Calculated properties

According to DFT (r2SCAN), AgCsSe<sub>4</sub> in P2<sub>1</sub>2<sub>1</sub>2<sub>1</sub> has an electronic band gap at room temperature from the r2SCAN+rVV10 functional of 1.13 eV. In the lab, AgCsSe4 (P212121) shows a band gap of 1.63 eV (optical diffuse reflectance).